First-principles data

Sn2GeN4 in P21/m by LAK -> cell volume per atom 15.5 A^3/atom
HfSi2 in Fm-3m, no. 225 by LDA -> average DOS within approximately ±0.2 eV of the Fermi level 0.769 states/eV per atom, Fermi velocity averaged over the Fermi surface 5.115 10⁵ m/s
Hf2V3N5 in R-3m, no. 166, (0001) in-plane biaxial strain of -0.8% by PBEsol -> cell parameter a 3.001 Å, unit-cell edge length c 36.66 Å, crystal density 10.10 g/cm^3, avg. NN distance rNN 2.108 Å, shortest center-to-vertex distance in the N coordination polyhedron 2.064 Å, largest N–ligand distance in the first coordination shell 2.203 Å
ZrVN2 in R-3m, no. 166, P = 4 GPa by r2SCAN+rVV10 -> average DOS within approximately ±0.2 eV of the Fermi level 0.475 states/eV per atom, Fermi velocity averaged over the Fermi surface 4.384 10⁵ m/s
Ca6CoNiTi2O12 in R32 by PBE -> largest on-site spin moment 2.468 μB
KBiTi2O6 in Amm2, no. 38 by PBE -> hole conductivity effective mass (directional harmonic mean) 1.554 m_e
CoNi2Pt in P2/m, no. 10 by optB88-vdW (remark: doubtful: it includes the strain energy of another functional's geometry) -> formation energy per atom -0.01 eV atom⁻¹
ZrMoN2 in P-6m2, no. 187 by r2SCAN+rVV10 -> average DOS within approximately ±0.2 eV of the Fermi level 0.355 states/eV per atom, Fermi velocity averaged over the Fermi surface 2.498 10⁵ m/s
wurtz-stannite Li2CdSnS4, (010) in-plane biaxial strain of +1.5% by r²SCAN -> hole conductivity effective mass (directional harmonic mean) 0.715 m_e, E_strained − E_unstrained 2.088 meV per atom, average in-plane stress (σxx + σyy)/2 (tensile > 0) 1.063 GPa
ScBi2FeO6 in R3, no. 146, uniaxial ε_[0001] = +1.5%, ε⊥ = 0 by HSEsol (remark: not the ground state) -> calculated energy gap 3.43 eV
La2PtAgGe2 in P-6m2 by LAK (remark: doubtful: it includes the strain energy of another functional's geometry) -> formation energy per atom -0.85 eV atom⁻¹
TiSiO4 in F-43m, +2.4% shear strain between [110] and [001] by PW91 (remark: doubtful: it includes the strain energy of another functional's geometry) -> E_strained − E_unstrained 1.070 meV per atom
α-quartz SiO2 in P3221 by vdW-DF-C09 (remark: doubtful: it includes the strain energy of another functional's geometry) -> relative energy vs. the P21 polymorph -55.10 meV per atom
luzonite-type Al0.25Ga0.75As by vdW-DF-C09 -> cell volume per atom 23.4 A^3/atom
alpha-Ga, -1% axial strain in the [010] direction by PET-OMat-S (machine-learned potential) -> cell volume per atom 20.2 A^3/atom [experiment: unstrained Ga (Cmce): volume = 19.47 Å³/atom (diffraction)]
wurtzite CdTe, +1.5% axial strain in the [1-100] direction by PBEsol -> calculated energy gap 0.67 eV [experiment: CdTe (P63mc): band gap = 1.47 eV (film, UV-Vis absorption)]
CdCl2 in R-3m, no. 166 by PBE+D3(BJ) (remark: doubtful) -> hole conductivity effective mass (directional harmonic mean) 1.348 m_e
CuMnSb in I-4m2, no. 119, (001) in-plane biaxial strain of -1% by PBEsol -> average DOS within approximately ±0.4 eV of the Fermi level 0.334 states/eV per atom, largest on-site spin moment 4.186 μB [experiment: CuMnSb (F-43m): ordered moment = 3.9 μB (for Mn, at a low temperature, by neutron diffraction, on a powder and a single crystal)]
VWS2Se2 in P3m1, no. 156 by rev-vdW-DF2 -> net magnetic moment μ 0.13 μB per atom
Hf2WMo3N6 in P3m1, no. 156 by optB88-vdW -> average DOS within approximately ±0.4 eV of the Fermi level 0.364 states/eV per atom
ordered Ti0.5Zr0.5S2 in P-3m1, no. 164 by PBE+D3(BJ) -> formation energy per atom -1.50 eV atom⁻¹
NaSr3BiO6 in R-3c, +2.4% uniaxial strain along [1-100], other dimensions held by PBE -> calculated energy gap 1.66 eV
Ni2MnGa in I4/mmm, no. 139, -3% axial strain in the [100] direction by PBEsol -> net magnetic moment μ 1.00 μB per atom [experiment: unstrained Ni2MnGa (Fm-3m): saturation moment per atom = 1.05 μB]
RuCu in Pm-3m, no. 221 by PBE (remark: doubtful: it includes the strain energy of another functional's geometry) -> relative energy vs. the Cmmm polymorph 57.15 meV per atom